## Ga2AlAs3 [P3m1], at the lattice parameters of Ga2AlP3
GGA-PBEsol results
remark: without LO-TO splitting
highest zone-center phonon: 417 cm⁻¹

## Hf2TiVN4 [P2/m], biaxial ε_∥ = -2.4%, (001) plane
HSEsol results
largest spin moment on one atom: 1.741 μB

## rock-salt ZnSe
RPBE results
volume: 20 Å³ per atom
measured: ZnSe (F-43m): volume = 22.76 Å³/atom (diffraction)

## VS2 [Pa-3]
r²SCAN results
largest spin moment on one atom: 2.243 μB

## CdI2, two-dimensional (2D) nanosheet, ε_biax = -2% in plane
GLLB-SC results
hole mass (harmonic mean over directions): 0.740 m_e

## rock-salt PbTe [Fm-3m], uniaxially strained by -1% along [001]
optB88-vdW results
energy relative to the unstrained cell: 1.174 meV/atom
uniaxial stress, positive in tension: -1.046 GPa

## rutile ZnF2 [P42/mnm], biaxial ε_∥ = +2.4%, (001) plane
PBE0@PBE results
calculated smallest direct gap: 6.942 eV
measured: unstrained ZnF2 (P42/mnm): band gap = 7.0 eV

## Ga2AlP3 [P3m1]
r²SCAN results
calculated smallest direct gap: 2.182 eV

## V2S5 [Cmmm], under 1.5 GPa
GGA-PBE results
volume: 22 Å³ per atom

## ordered Ge0.5Si0.5O2 [P63], uniaxially strained by +3% along [0001]
GGA-PBEsol results
hole mass (harmonic mean over directions): 2.088 m_e
energy relative to the unstrained cell: 8.149 meV/atom
uniaxial stress, positive in tension: 5.402 GPa

## ordered Sc0.8Al0.2N [C2/m]
GGA-PBE results
volume: 11 Å³ per atom

## Ge3C [P-4m2], uniaxially strained by -1% along [100]
PW91 results
density of states within about 0.2 eV of the Fermi level: 0.114 states/eV per atom

## RuFe [Cmmm]
GGA-PBE results
magnetic moment: 1.5 μB per atom

## TiMoS4 [P-6m2], biaxial ε_∥ = -4.5%, (0001) plane
GFN1-xTB (tight binding) results
remark: doubtful: it relaxed to a cell whose proportions differ from the given one's by over 8%
energy relative to the unstrained cell: 44.88 meV/atom
mean in-plane stress, positive in tension: -9.952 GPa

## Ge2Si [P-3m1]
r²SCAN results
lowest optical phonon at the zone centre (negative if imaginary): 69.27 cm⁻¹

## TiSnS4 [Imma], -0.5% uniaxial strain along [010]
LDA results
calculated band gap: 0.0 eV